Within r2SCAN, Pt4SiGe3 [I4mm] is found to have a density of states within about 0.2 eV of the Fermi level of 0.163 states/eV per atom. Within PBE, Zr3C2 [No. 194] is found to have a density of states within about 0.2 eV of the Fermi level of 0.224 states/eV per atom. Within PET-MAD-S 1.6 (machine-learned potential), HfNbMo2 [No. 10] is found to have a shear modulus (Hill average) of 60.58 GPa, a Young's modulus (Hill average) of 160.5 GPa, a Poisson's ratio (Hill average) of 0.325, a longitudinal speed of sound in a polycrystal of 4.603 km/s, a transverse speed of sound in a polycrystal of 2.346 km/s and an elastic Debye temperature of 301.6 K. When Ti3AlC2 (P63/mmc) is measured, a = 3.07, c = 18.58 Å (polycrystal) and the density is 4.2 g/cm³ (312 MAX phase). Ti3AlC2 MAX phase was studied in PBEsol, where its lattice constant a equals 3.051 Å, its lattice constant c equals 18.51 Å, its density equals 4.332 g/cm³, its mean distance to the nearest neighbour equals 2.216 Å, its shortest distance from C to its first shell of neighbours equals 2.060 Å and its longest distance from C to its first shell of neighbours equals 2.178 Å. TiAlO3 [No. 161] (uniaxial ε_[1-100] = +3%, ε⊥ = 0) was studied in PBEsol, where its mean distance to the nearest neighbour equals 1.914 Å, its shortest distance from Ti to its first shell of neighbours equals 2.015 Å and its longest distance from Ti to its first shell of neighbours equals 2.104 Å. Measurements on AlN (F-43m) find a smallest direct gap of 5.93 eV (film, spectroscopic ellipsometry). Within HSE06, AlN [F-43m] is found to have a calculated smallest direct gap of 5.343 eV. InAlAsSb [No. 156] (under biaxial strain of +1.5% in the (10-10) plane) was studied in SevenNet-0 (machine-learned potential), where its lowest optical phonon at the zone centre (negative if imaginary) equals 55.02 cm⁻¹. SnMgO2 [P4/nmm] was studied in LDA, where its hole mass (harmonic mean over directions) equals 0.670 m_e. RhCo2Ni [No. 25] was studied in PBEsol, where its magnetic moment equals 1.21 μB per atom. Within r2SCAN, SnC6 [No. 191] (remark: doubtful: it includes the strain energy of another functional's geometry) is found to have a formation energy of 0.21 eV per atom. TiIr2NiSi4 [No. 6] (shear strain of +3.38% between the [100] and [010] directions) was studied in PBE, where its density of states within about 0.2 eV of the Fermi level equals 0.564 states/eV per atom, its energy relative to the unstrained cell equals 1.514 meV/atom and its shear stress equals 0.971 GPa. MgCdZn2O4 [No. 156] was studied in PBE, where its volume equals 13.4 Å³ per atom. WSeTe [No. 186] (under uniaxial strain of +2% in the [11-20] direction) was studied in GW (G0W0 from PBE), where its calculated band gap equals 0.96 eV. Within PBE, Mo3IrO8 [No. 148] (under biaxial strain of -0.8% in the (0001) plane) is found to have a lattice constant a of 6.998 Å, a lattice constant c of 8.689 Å, a density of 8.219 g/cm³, a mean distance to the nearest neighbour of 2.026 Å, a shortest distance from Mo to its first shell of neighbours of 2.024 Å and a longest distance from Mo to its first shell of neighbours of 2.042 Å. Within rigid-ion Morse (force field), MgZnO2 [P3m1] (+2% biaxial strain in the (0001) plane) is found to have a volume of 11.9 Å³ per atom. WSe3 [No. 113] (under biaxial strain of +0.8% in the (001) plane) was studied in GFN1-xTB (tight binding) (remark: doubtful: it relaxed to a cell whose proportions differ from the given one's by over 8%), where its energy relative to the unstrained cell equals 0.203 meV/atom and its mean in-plane stress, positive in tension equals 0.128 GPa. Within optB86b-vdW, orthorhombic perovskite LaMnO3 (under biaxial strain of +1.6% in the (001) plane) is found to have a magnetic moment of 0.80 μB per atom. Within PBEsol, Fe6CoNi [No. 123] (in the unit cell of Fe6PtNi) is found to have a mean distance to the nearest neighbour of 2.486 Å and a mean distance from the Co site to its 14 nearest neighbours of 2.648 Å. Within r²SCAN+rVV10, an atomically thin sheet of ordered GeS1.5Se0.5 (remark: doubtful) is found to have an electron effective mass of 0.28 electron masses. ZrTa [No. 166] was studied in MACE-MPA-0 (machine-learned potential) (remark: without LO-TO splitting), where its highest zone-center phonon equals 79 cm⁻¹. Within PBEsol, HfZr3V2N6 [No. 164] (remark: doubtful) is found to have a volume of 10.9 Å³ per atom. Within EAM (force field), AlMoCo6 [No. 187] is found to have a shear modulus (Hill average) of 36.65 GPa, a Young's modulus (Hill average) of 101.2 GPa, an elastic constant C11 of 177.6 GPa, an elastic constant C12 of 143.1 GPa, an elastic constant C13 of 91.58 GPa and an elastic constant C33 of 274.2 GPa. ordered Ge0.25Si0.75 [No. 156] was studied in LDA, where its bulk modulus equals 91 GPa. Within GFN1-xTB (tight binding), ordered Si0.5Ge0.25Sn0.25 [No. 115] (+2% (001) biaxial strain, out-of-plane dimension fixed) is found to have an energy relative to the unstrained cell of 9.648 meV/atom and a mean in-plane stress, positive in tension of 2.929 GPa. Within PET-OMAD-S (machine-learned potential), In2Al2PSbAs2 [No. 5] is found to have a lowest optical phonon at the zone centre (negative if imaginary) of 54.56 cm⁻¹. NiCu2Ag [No. 123] was studied in PBE, where its formation energy equals 0.13 eV per atom. ordered W0.5Mo0.5C [No. 194] (under biaxial strain of +1.5% in the (0001) plane) was studied in PBEsol, where its strain normal to the (0001) plane equals -0.663 %. Experimentally, unstrained Ge2Bi2Te5 (trigonal, P-3m1) has a = 4.281, c = 17.265 Å (87 K) and a density of 7.28 g/cm³ (87 K, from X-ray cell). Within r²SCAN+rVV10, hexagonal Ge2Bi2Te5 [No. 164] (under biaxial strain of -1.5% in the (0001) plane) is found to have a lattice constant a of 4.240 Å, a lattice constant c of 17.74 Å, a density of 7.221 g/cm³, a mean distance to the nearest neighbour of 2.996 Å, a shortest distance from Ge to its first shell of neighbours of 2.962 Å and a longest distance from Ge to its first shell of neighbours of 2.983 Å. Within PBEsol, Mn [No. 229] (at 6 gigapascals) (remark: doubtful) is found to have a magnetic moment of 0.60 μB per atom. Within PET-OMAD-S (machine-learned potential), ordered Zr0.5Ti0.5N [No. 166] (under biaxial strain of +3% in the (0001) plane) is found to have an energy relative to the unstrained cell of 22.40 meV/atom and a mean in-plane stress, positive in tension of 11.13 GPa. Ru2CoNiSi8 [No. 12] was studied in MACE-MPA-0 (machine-learned potential), where its lowest optical phonon at the zone centre (negative if imaginary) equals 85.74 cm⁻¹. Within PBE0@PBE, BeY3PS4 [P-43m] (-3% biaxial strain in the (001) plane) is found to have a calculated smallest direct gap of 3.104 eV.